DFT results

1. Cs$_3$Re$_2$OCl$_{10}$ [No. 139]: hybrid DFT (HSE06) calculated minimum vertical gap between the valence and conduction bands 1.30 eV
2. BSeF [No. 11]: r2SCAN+rVV10 calculated minimum vertical gap between the valence and conduction bands 2.49 eV
3. NaInNpCl$_6$ (sodium indium neptunium chloride) [No. 163]: hybrid DFT (HSE06) calculated minimum vertical gap between the valence and conduction bands 2.16 eV
4. Sr2CrF8 [C2/m]: hybrid DFT (HSE06) calculated minimum vertical gap between the valence and conduction bands 3.03 eV
5. Rb$_4$AsCl [No. 141]: hybrid DFT (HSE06) calculated minimum vertical gap between the valence and conduction bands 0.70 eV, calculated electronic band gap E$_g$ with SOC included 0.54 eV
6. Y3Ag3Bi4 [I-43d]: hybrid DFT (HSE06) calculated minimum vertical gap between the valence and conduction bands 1.07 eV, calculated electronic band gap E$_g$ with SOC included 0.62 eV, calculated direct band gap with SOC 0.77 eV
7. Na$_2$Ca$_3$Br$_6$Cl$_2$ [No. 166]: hybrid DFT (HSE06) calculated minimum vertical gap between the valence and conduction bands 6.03 eV, calculated electronic band gap E$_g$ with SOC included 5.80 eV
8. BaCoCr$_2$O$_8$ (barium cobalt chromium oxide) [No. 12]: hybrid DFT (HSE06) calculated minimum vertical gap between the valence and conduction bands 2.90 eV
9. ScVRh$_2$Sb$_2$ (scandium vanadium rhodium antimonide) [No. 31]: hybrid DFT (HSE06) calculated minimum vertical gap between the valence and conduction bands 1.23 eV, calculated electronic band gap E$_g$ with SOC included 0.81 eV, calculated direct band gap with SOC 1.22 eV
10. perovskite sodium magnesium trifluoride [No. 62]: hybrid DFT (HSE06) calculated minimum vertical gap between the valence and conduction bands 9.41 eV, calculated electronic band gap E$_g$ with SOC included 9.41 eV
11. KMgVCl$_6$ (potassium magnesium vanadium chloride) [No. 15]: hybrid DFT (HSE06) calculated minimum vertical gap between the valence and conduction bands 3.01 eV
12. NaBaAlF6 [Pna21]: hybrid DFT (HSE06) calculated minimum vertical gap between the valence and conduction bands 9.48 eV, calculated electronic band gap E$_g$ with SOC included 9.48 eV
13. RbIn2TiBr6 [P-1]: r2SCAN+U+rVV10 calculated minimum vertical gap between the valence and conduction bands 1.61 eV
14. Ca$_3$SnTe$_4$ (calcium tin telluride) [No. 123]: hybrid DFT (HSE06) calculated minimum vertical gap between the valence and conduction bands 0.97 eV, calculated electronic band gap E$_g$ with SOC included 0.84 eV, calculated direct band gap with SOC 0.84 eV
15. MnSn5Se6 [C2/m]: hybrid DFT (HSE06) calculated minimum vertical gap between the valence and conduction bands 0.55 eV
16. BaSc$_2$Ge$_3$O$_{10}$ [No. 11]: DFT (r2SCAN) calculated minimum vertical gap between the valence and conduction bands 4.58 eV
17. spinel cobalt orthogermanate: hybrid DFT (HSE06) calculated minimum vertical gap between the valence and conduction bands 3.30 eV [observed: band gap = 3.16 eV (diffuse reflectance)]
18. C$_{11}$H$_{13}$BrN$_2$O$_2$S$_2$ [No. 2]: hybrid DFT (HSE06) calculated minimum vertical gap between the valence and conduction bands 2.97 eV, calculated electronic band gap E$_g$ with SOC included 2.94 eV
19. Li$_3$Cr$_2$TiSe$_6$ (lithium chromium titanium selenide) [No. 12]: hybrid DFT (HSE06) calculated minimum vertical gap between the valence and conduction bands 1.56 eV
20. BaLaO$_2$Cl [No. 99]: hybrid DFT (HSE06) calculated minimum vertical gap between the valence and conduction bands 4.87 eV, calculated electronic band gap E$_g$ with SOC included 4.59 eV
21. Li$_2$Ga$_3$SbO$_8$ [No. 166]: DFT (r2SCAN) calculated minimum vertical gap between the valence and conduction bands 3.72 eV, calculated electronic band gap E$_g$ with SOC included 3.67 eV
22. double perovskite Ba$_2$ZnMoO$_6$: GW (G₀W₀@r2SCAN) calculated minimum vertical gap between the valence and conduction bands 3.89 eV, VBM quasiparticle weight Z 0.73, spectral weight of the quasiparticle peak at the CBM 0.78, calculated electronic band gap E$_g$ with SOC included 3.83 eV, calculated direct band gap with SOC 3.89 eV
23. NpOBr [No. 166]: hybrid DFT (HSE06) calculated minimum vertical gap between the valence and conduction bands 2.33 eV
24. MnH10As4O16 [P-1]: hybrid DFT (HSE06) calculated minimum vertical gap between the valence and conduction bands 3.87 eV